Benchmark for Bi4O3(BO3)2 (P21/c)

Volume: calculated: PBE 14.14 Å³/atom; r²SCANh 13.58 Å³/atom; r²SCAN 13.65 Å³/atom; r²SCAN0 13.49 Å³/atom; PBE+D3 13.69 Å³/atom; PBE0 13.76 Å³/atom; r²SCAN+D3 13.45 Å³/atom; revPBE+D3 13.68 Å³/atom; LDA 13 Å³/atom; revPBE 14.78 Å³/atom; BLYP 14.84 Å³/atom; B3LYP 14.41 Å³/atom; PBEsol 13.45 Å³/atom; HSE06 13.8 Å³/atom | experiment: 13.55 Å³/atom (diffraction)
Band gap: calculated: B3LYP 4.41 eV; PBE0 4.80 eV; r²SCAN+D4 3.28 eV; r²SCANh 3.99 eV; revPBE 2.95 eV; r²SCAN0 5.08 eV; HSE06 4.00 eV; r²SCAN 3.28 eV; HSEsol 4.01 eV; r²SCAN+rVV10 3.23 eV; LDA 2.84 eV; BLYP 2.80 eV; PBEsol 2.85 eV; PBE 2.87 eV | experiment: 3.02 eV